Simulation summary

At the vdW-DF-cx level, Bi2 S3 Se1 (space group Cmc2<sub>1</sub>) shows a magnetic moment of 0.00 μB per atom.
According to HSE06 hybrid DFT, ZrSn2N4 (space group Imma) has a calculated least direct gap of 1.60 eV and a calculated band gap with spin-orbit coupling of 1.60 eV.
According to HSE06+D3, Ag1 Al2 Cu1 Te4 (space group I-4) has a formation energy of -0.39 eV per atom.
At the the study of doping limits (r2SCAN, against HSE06's band edges) level, hexagonal BaTiO<sub>3</sub> shows a p-type doping limit above the valence-band top of 1.35 eV and a n-type doping limit below the conduction-band bottom of -0.85 eV.
According to r2SCAN+rVV10, Al11 O18 Rb3 (space group P2<sub>1</sub>/m) has a magnetic moment of 0.00 μB per atom.
At the r2SCAN+U level, Mg2 Ni1 O4 (space group Cmmm) shows a shear modulus of 98 GPa and a Young's modulus of 237 GPa.
At the r2SCAN+U level, Mg6 O8 V1 (space group Fm-3m) shows a volume of 9.9 Å³ per atom.
At the r2SCAN+rVV10 level, KSr4GaAs2Te3 (space group P42/m) shows a magnetic moment of 0.00 μB per atom.
At the r2SCAN meta-GGA level, the (0001) surface of hcp Pt (space group P63/mmc) shows a work function of 5.82 eV. Experimentally, Pt (Fm-3m) has a work function of 5.32 eV (Richardson plot, thermionic emission).
According to G0W0@r2SCAN (with r2SCAN's spin-orbit coupling added), Pb1 Sn1 Te2 (space group Pmc2<sub>1</sub>) has a calculated least direct gap by G0W0 with spin-orbit coupling of 0.49 eV and a calculated excess of the least direct gap over the band gap by G0W0 with spin-orbit coupling of 0.03 eV.
According to r2SCAN+U+rVV10, the H17 Mn4 O23 P9(001) surface (space group P1) has a surface energy of 0.06 J/m².
At the r2SCAN+rVV10 level, the As4 Te1 Y5(001) surface (space group Immm) shows a surface energy of 0.99 J/m².
At the r2SCAN meta-GGA level, CaNi10Zn19 (space group P-1) shows a density of 7.79 g/cm³, a cohesive energy of 2.73 eV/atom and a states at Fermi level of 0.344 per eV per atom.
According to r2SCAN meta-GGA, the Sn3 Y3 Zr2(0001) surface (space group P6<sub>3</sub>/mcm) has an adsorption energy of whole CH4 in r2SCAN of -0.22 eV.
According to the study of adsorption in BEEF-vdW (on RPBE's structures), the Co3 Ga7(111) surface (space group Im-3m) has a spread of the adsorption energy of H over BEEF-vdW's ensemble of 0.09 eV, a spread of the adsorption energy of S over BEEF-vdW's ensemble of 0.12 eV and a spread of the adsorption energy of H less that of S over BEEF-vdW's ensemble of 0.17 eV.
According to r2SCAN+U, Ag1 C1 Fe1 O6 Se1 (space group R3) has a density of 4.89 g/cm³ and an energy above competing phases of 43 meV/atom.
According to r2SCAN meta-GGA, the Co2 Ge1 Si1 Ta2(101) surface (space group I-42d) (spin-unpolarized) (remark: may be polar) has a surface energy of 2.97 J/m².
According to HSE06 hybrid DFT, Ag1 Al3 Au2 O6 (space group C2/m) has a calculated least direct gap of 2.23 eV and a calculated band gap with spin-orbit coupling of 2.12 eV.
At the r2SCAN meta-GGA level, Bi1 C6 Ga3 Hf10 Tl1 (space group P3m1) shows a density of 11.73 g/cm³, a cohesive energy of 6.64 eV/atom and a states at Fermi level of 0.237 per eV per atom.
According to PBE0, SrAl2O4 (space group P21/m) has a calculated band gap of 7.18 eV. In experiments on SrAl2O4 (P21), the optical gap is 6.5 eV (onset of fundamental absorption in VUV spectra).
According to r2SCAN meta-GGA, C1 Mg1 N1 O1 Ti2 (space group P4/nmm) has a formation energy of -1.95 eV per atom.
According to r2SCAN meta-GGA, MnAs2O6 (space group P63/mcm) has a bulk modulus of 154 GPa.
According to HSE06 hybrid DFT, karrooite (MgTi2O5) (space group Cmcm) has a magnetic moment of 0.00 μB per atom.
According to r2SCAN meta-GGA, O12 Pt1 Ti5 (space group P2<sub>1</sub>2<sub>1</sub>2) has a calculated band gap of 1.59 eV.
At the r2SCAN meta-GGA level, Fe1 Mn1 Si2 (space group Fm-3m) shows a largest atomic moment of 0.30 μB, a magnetisation of 0.14 T, a size of the spin polarisation at Fermi level of 50 % and a lead of parallel spins over the best other order of 4 meV per magnetic atom.
At the an optimally tuned hybrid (PBE-based) level, As7 Ga8 P1 (space group F-43m) shows a tuned share of exact exchange at short range of 27.1 % and a spread of the Wannier function that it's tuned on of 3.64 Å².
According to r2SCAN meta-GGA, B1 Pd6 (space group Pmn2<sub>1</sub>) has a magnetic moment of 0.00 μB per atom.
According to r2SCAN meta-GGA, As1 Ta2 W2 (space group I4/mmm) has a shear modulus of 75 GPa and a Young's modulus of 203 GPa.
At the derived from HSE06, and from the study of self-trapping (r2SCAN+rVV10, with the carrier's self-interaction removed), with any spin-orbit correction level, C2 Cs2 O4 (space group Pbam) shows a calculated band gap, with any spin-orbit shift, less the depth of the self-trapped hole's level of 1.82 eV.
At the r2SCAN meta-GGA level, Bi1 Pt6 Ti1 (space group R-3m) (spin-unpolarized) shows a density of 17.40 g/cm³, a cohesive energy of 5.63 eV/atom and a states at Fermi level of 0.506 per eV per atom.
At the r2SCAN+rVV10 level, Ge4 Si3 Sn1 (space group P-43m) shows a density of 4.50 g/cm³, an energy above competing phases of 57 meV/atom and a cohesive energy of 4.21 eV/atom.
According to r2SCAN meta-GGA, N1 Na1 S25 Ta4 Ti6 V3 (space group P3) has a density of 3.72 g/cm³, an energy above competing phases of 21 meV/atom and a cohesive energy of 5.17 eV/atom.